Simulation summary

At the DFT-PBEsol level, a nanosheet of W2NbS6 (+1% equibiaxial in-plane strain) shows a work function Φ of 5.81 eV.

According to PET-MAD-S 1.6 (machine-learned potential), BiSbTe3 [C2] (remark: doubtful: it relaxed to a cell whose proportions differ from the given one's by over 8%) has a formation energy of -0.11 eV atom⁻¹.

At the GFN1-xTB (tight binding) level, SiGe [Imm2] (+0.5% isotropic strain within the (010) plane) shows an average volume per atom of 23.3 A^3/atom.

At the DFT-PBEsol level, GeSi2N4 [P2_1/m] (+3% biaxial (001) strain at constant perpendicular cell length) shows a calculated minimum direct band gap of 3.241 eV.

According to PET-OMAD-S (machine-learned potential), HfSiC2 [Cm] has a formation energy of -0.07 eV atom⁻¹.

At the DFT-r2SCAN level, FeInBa3O6 [R-3c] shows a net magnetic moment μ of 0.00 Bohr magnetons per atom.

According to PW91, CuCs2F6 [Fm-3m] (-3% isotropic strain within the (001) plane) has an average volume per atom of 19.8 A^3/atom. Experimentally, unstrained CuCs2F6 (Fm-3m) has a volume of 19.41 Å³/atom (diffraction).

According to DFT-PBEsol, GaZn4MgOs2 [R-3m] has a D(E) averaged from about 0.2 eV below to about 0.2 eV above EF of 0.400 states/eV per atom.

At the MACE-MPA-0 (machine-learned potential) level, ZrHfO4 [Pc] (+1% isotropic strain within the (100) plane) shows an average volume per atom of 12.2 A^3/atom.

According to PBE+D3(BJ), HfF2I2 [Cmmm] has a reciprocal of the direction-averaged inverse hole effective mass of 0.757 m_0.

At the GW (G₀W₀@PBE) level, AlGaAs2 [P3m1] shows a calculated minimum direct band gap of 1.082 eV.

At the DFT-PBEsol level, ZnAl2S4 [Fd-3m] (on the lattice of ZnCr2S4) shows a calculated minimum direct band gap of 2.394 eV.